## rhombohedral copper indium sulfide in R3m
PET-MAD-S 1.6 (machine-learned potential) results
mean atomic volume: 19.6 Å^3/atom
observed: CuInS2 (I-42d): volume 21.22 Å³/atom (diffraction)